bridgmanite (MgSiO3) (Pnma): calculated and measured properties

### Lattice thermal conductivity at 300 K
| source | value | notes |
|---|---|---|
| lab | 5.1 W/(m K) | thermal conductivity, perovskite, polycrystal, 298 K, thermal diffusivity |
| Boltzmann equation in r²SCAN | 15.65 W/(m K) | calculated |
| r2SCAN | 16 W/(m K) | calculated |

### Density
| source | value | notes |
|---|---|---|
| lab | 4.1 g/cm³ | perovskite, 298 K, magnesium end-member |
| lab | 4.11 g/cm³ | orthorhombic perovskite, synthesized at high pressure |
| lab | 4.108 g/cm³ | orthorhombic perovskite, single crystal, 298 K |
| lab | 4.107 g/cm³ | perovskite, from X-ray cell |
| HSE06 | 4.12 g/cm³ | calculated |
| r²SCAN+U | 4.1 g/cm³ | calculated |
| PBEsol | 4.072 g/cm³ | calculated |
| r2SCAN | 4.1 g/cm³ | calculated |
| LDA | 4.169 g/cm³ | calculated |
| r²SCAN0 | 4.19 g/cm³ | calculated |

### Volume
| source | value | notes |
|---|---|---|
| lab | 8.13 Å³/atom | diffraction |
| r²SCAN0 | 7.95 Å³/atom | calculated |
| SCAN+rVV10 | 8.049 Å³/atom | calculated |
| r²SCAN0+SOC | 7.951 Å³/atom | calculated |
| PET-OMat-S (machine-learned potential) | 8.394 Å³/atom | calculated |
| HSE06 | 8.08 Å³/atom | calculated |
| r2SCAN | 8.12 Å³/atom | calculated |
| PBE | 8.379 Å³/atom | calculated |
| r²SCAN+D3(BJ)-ATM | 8.072 Å³/atom | calculated |
| PBEsol+D3(BJ) | 8.046 Å³/atom | calculated |
| rigid-ion Morse (force field) | 8.685 Å³/atom | calculated |
| SevenNet-0+D3(BJ) (machine-learned potential) | 8.125 Å³/atom | calculated |
| LDA | 7.997 Å³/atom | calculated |
| PBEsol | 8.188 Å³/atom | calculated |
| r²SCAN+rVV10 | 8.083 Å³/atom | calculated |

### Debye temperature
| source | value | notes |
|---|---|---|
| lab | 1094 K | perovskite, 298 K, from elastic constants, from room-temperature elastic moduli |
| lab | 1090 K | perovskite, from elastic constants, low-temperature value, sound velocities |
| lab | 1080 K | 300 K, from elastic constants, from Brillouin sound velocities of Yeganeh-Haeri |
| SG4 | 1049 K | calculated |
| PBEsol | 1047 K | calculated |
| r2SCAN | 1077 K | calculated |
| rigid-ion Morse (force field) | 908.9 K | calculated |
| MACE-MPA-0 (machine-learned potential) | 1011 K | calculated |

### Transverse speed of sound
| source | value | notes |
|---|---|---|
| lab | 6.53 km/s | perovskite, 298 K |
| lab | 6.69 km/s | perovskite, 298 K, isotropic average |
| lab | 6.57 km/s | perovskite, 298 K, Brillouin scattering |
| r2SCAN | 6.57 km/s | calculated |
| MACE-MPA-0 (machine-learned potential) | 6.239 km/s | calculated |
| rigid-ion Morse (force field) | 5.629 km/s | calculated |
| SG4 | 6.412 km/s | calculated |
| PBEsol | 6.407 km/s | calculated |

### Formation energy
| source | value | notes |
|---|---|---|
| lab | -1450 kJ/mol, or -3.0056 eV/atom | formation enthalpy, perovskite, 298 K |
| lab | -1445.1 kJ/mol, or -2.9955 eV/atom | formation enthalpy, perovskite, 298.15 K |
| lab | -1457 kJ/mol, or -3.0206 eV/atom | formation enthalpy, Mg-perovskite, 298 K |
| SevenNet-0+D3(BJ) (machine-learned potential) | -2.771 eV/atom | calculated |
| LDA | -3.084 eV/atom | calculated |
| PBE | -2.619 eV/atom | calculated |
| r²SCAN+rVV10 | -2.94 eV/atom | calculated |
| PBEsol+D3(BJ) | -2.892 eV/atom | calculated |
| r2SCAN | -2.868 eV/atom | calculated |
| HSE06 | -2.729 eV/atom | calculated |
| r²SCAN0 | -2.936 eV/atom | calculated |
| MACE-MPA-0+D3(BJ) (machine-learned potential) | -2.877 eV/atom | calculated |
| SevenNet-0 (machine-learned potential) | -2.631 eV/atom | calculated |
| SCAN+rVV10 | -3.013 eV/atom | calculated |
| r²SCAN+U | -2.957 eV/atom | calculated |
| the RPA on formation and cohesion (on r²SCAN's orbitals) | -2.94 eV/atom | calculated |
| PBEsol | -2.788 eV/atom | calculated |

### Mean speed of sound
| source | value | notes |
|---|---|---|
| lab | 7.272 km/s | 300 K, Debye average from Brillouin data of Yeganeh-Haeri |
| r2SCAN | 7.27 km/s | calculated |

### Shear modulus
| source | value | notes |
|---|---|---|
| lab | 184.2 GPa | perovskite, 298 K, Voigt-Reuss-Hill average |
| lab | 184 GPa | perovskite, isotropic aggregate value |
| lab | 172.9 GPa | polycrystal, Brillouin scattering |
| rigid-ion Morse (force field) | 121.7 GPa | calculated |
| SG4 | 168.1 GPa | calculated |
| r²SCAN+U | 177 GPa | calculated |
| r2SCAN | 177 GPa | calculated |
| PBEsol | 167.1 GPa | calculated |
| MACE-MPA-0 (machine-learned potential) | 153.7 GPa | calculated |

### Longitudinal speed of sound
| source | value | notes |
|---|---|---|
| lab | 10.94 km/s | perovskite, 298 K |
| lab | 11.03 km/s | isotropic average of Brillouin elastic constants |
| lab | 10.7 km/s | perovskite, 300 K |
| PBEsol | 10.7 km/s | calculated |
| MACE-MPA-0 (machine-learned potential) | 10.56 km/s | calculated |
| r2SCAN | 10.99 km/s | calculated |
| rigid-ion Morse (force field) | 10.25 km/s | calculated |
| SG4 | 10.7 km/s | calculated |

### Poisson's ratio
| source | value | notes |
|---|---|---|
| lab | 0.224 | 300 K, isotropic average from Brillouin data of Yeganeh-Haeri |
| lab | 0.2 | perovskite |
| PBEsol | 0.221 | calculated |
| SG4 | 0.22 | calculated |
| MACE-MPA-0 (machine-learned potential) | 0.232 | calculated |
| rigid-ion Morse (force field) | 0.284 | calculated |
| r2SCAN | 0.22 | calculated |